Simulation summary

Calculations on the (0001) surface of alpha-quartz BeF2 [P3121] (10.6 Å film) with r²SCAN yield an ionisation energy of 10.16 eV.
With GGA-PBE, we obtain for Sr2TiSnO6 [Fm-3m] a one-third of the trace of the high-frequency dielectric tensor of 4.943.
Calculations on a (100)-oriented surface of ordered ZnSe$_{0.5}$Te$_{0.25}$S$_{0.25}$ [I-42m] (8.5-Å-thick slab) with GGA-PBEsol yield an EA of 4.16 eV.
Calculations on La substituting for Y in YBr [P-3m1] (12.5% La) with r2SCAN+D3(BJ) (remark: doubtful: the cells may differ in a second way, such as a distortion that only some of them made, so their differences needn't come from the stated change) yield a length of lattice vector a of 3.788 Å, an average of the 3 shortest interatomic distances from the doping site of 3.071 Å and a volume change per atom of 1.858 %.
With r²SCAN, we obtain for Zn substituting for Ge in W2GeSi3 [P2/m] (1 in 4) a density of electronic states g(E) within roughly 0.4 eV on either side of the Fermi level of 0.240 states/eV per atom.
With DFT-LDA, we obtain for a (11-20)-oriented surface of CdF$_4$Sr [R-3m] (4.0-Å-thick slab) an ionisation energy of 7.23 eV.
Calculations on a neutral N vacancy in HfZrCN [R3m] (28-atom cell) with GGA-PBEsol yield a mean outward NN displacement Δr around the defect of 0.064 Å and a maximum host-atom displacement Δr$_{max}$ of 0.068 Å.
With GGA-PBEsol, we obtain for HfSi2N4 [I-42d] an average volume per atom of 10.3 Å^3/atom.
Calculations on SrPbZrTiO6 [Pmm2] with r²SCAN yield an average volume per atom of 13.5 Å^3/atom.
Calculations on a neutral Si vacancy in GeSi2O6 [C2] (36-atom cell, from the pure elements) with r²SCAN (remark: doubtful: it includes the strain energy of another functional's geometry) yield an E$_{form}$ of 16.51 eV.
With PBE+D3(BJ), we obtain for a sheet of ordered W$_{0.5}$Mo$_{0.5}$SSe [Cm] (2L) an average distance from each atom to its closest neighbor of 2.444 Å, a distance between the outermost atomic planes of 9.772 Å and a mean layer spacing of 6.249 Å.
Calculations on a sheet of BrFe$_2$P [P4mm] (2L) with PBE+D3(BJ) yield a density of electronic states g(E) within roughly 0.2 eV on either side of the Fermi level of 0.653 states/eV per atom, a spin polarization near E$_F$ of -13.23 % and a maximum local spin moment of 2.258 Bohr magnetons.
Calculations on a (0001) film of Sb (antimony) (~7 Å thick, outermost Sb replaced by Bi) with LDA+SOC (remark: doubtful) yield a workfunction of 3.99 eV.
Calculations on Si substituting for In in In3AlGa2P6 [P31m] (1 in 9) with PBE+D3 yield a calculated widest band gap in the vicinity of the Fermi level of 1.126 eV and a calculated E$_{LUMO}$ − E$_{HOMO}$ of 0.000 eV.
Calculations on Al$_2$Cu [C2/m] with PET-MAD-S 1.6 (machine-learned potential) yield an average volume per atom of 14.1 Å^3/atom. Experiment gives Al2Cu (I4/mcm) a volume of 14.96 Å³/atom (diffraction).
With rVV10, we obtain for NaCl-type scandium monocarbide an average volume per atom of 13.0 Å^3/atom.